First-principles data

With DFT-LDA, we obtain for SnPbSi4Ge6 in Cm (remark: doubtful: it includes the strain energy of another functional's geometry) an energy of mixing from SnSi2Ge3 and PbSi2Ge3 in the Imm2 structure of 1.094 meV/atom.

Calculations on a neutral H interstitial defect (H_i) in GaP (32 atoms per supercell) with DFT (PBE) yield a net spin moment of the cell of 0.925 μB and a largest spin moment on one atom of 0.140 μB.

Calculations on a nanosheet of InSbSeTe2 in R3m (layer number N = 1) with PBE+D3(BJ) (remark: doubtful) yield an electron affinity of 5.08 eV.

With DFT (PBE), we obtain for CO2 in P3121 a formation energy of -0.67 eV/atom.

Measurements on AlN (P63mc) find an ionisation energy of 9.5 eV (air-exposed epitaxial film, unchanged after sputter and anneal, synchrotron ARUPS). Calculations on the (10-10) surface of wurtzite AlN in P63mc (8.1 Å film) with DFT-LDA yield an ionization energy of 5.85 eV.

With r2SCAN meta-GGA, we obtain for the (100) facet of IrCuAl4 in I422 (film 9.0 angstroms in thickness) a density of states within about 0.2 eV of the Fermi level of 0.395 states/eV per atom.

With r2SCAN meta-GGA, we obtain for Cu3TaTe2Se2 in Cmm2 a computed band gap of 1.29 eV.

With DFT (PBE), we obtain for a (111)-oriented film of AlCu3 (thickness of about 8 Å, with substitution of the outermost Al by Sb) a computed band gap of 0.00 eV.

With DFT (PBEsol), we obtain for S substituting for Sb in Ca3NSb in Pm-3m (1 in 7) a lattice constant a of 4.791 Å, a mean distance from the doped site to its 12 nearest neighbours of 3.394 Å and a change in volume per atom of -1.199 %.

Experiment gives VO2 (P21/c) a work function of 4.81 eV. Calculations on the (100) facet of tetragonal rutile VO2 (film 9.1 angstroms in thickness) with r2SCAN meta-GGA yield a work function of 5.95 eV.

With PBE+D3, we obtain for PbGeP2 in P3m1 a computed band gap of 0.19 eV.

Calculations on the (11-20) facet of PbCdSSe in R3m (film 8.3 angstroms in thickness) with DFT (PBEsol) (remark: doubtful: it includes the strain energy of another functional's geometry) yield a surface energy of 0.39 J/m2.

In the lab, BN (hexagonal layered, P63/mmc) shows a smallest direct gap of 6.36 eV (film, 300 K, photocurrent excitation spectroscopy). Calculations on a nanosheet of r-BN in R3m (layer number N = 1) with r²SCAN+rVV10 yield a computed smallest direct gap of 5.423 eV.

With DFT (PBEsol), we obtain for Mg4OF6 in P42/nmc a lattice constant a of 6.808 Å, a lattice constant c of 4.885 Å, a density of 3.333 g/cm³, a mean distance to the nearest neighbour of 2.007 Å and a mean distance from Mg to its 7 nearest neighbours of 2.105 Å.

Calculations on Pb2SnGeCl8 in P2/m with DFT (PBE) yield a computed band gap of 2.62 eV.

With DFT (PBEsol), we obtain for a neutral In vacancy defect (Vac_In) in InGa2P3 in I-4m2 (30-atom host supercell, chemical potentials taken from the elemental phases) a formation energy of 3.62 eV.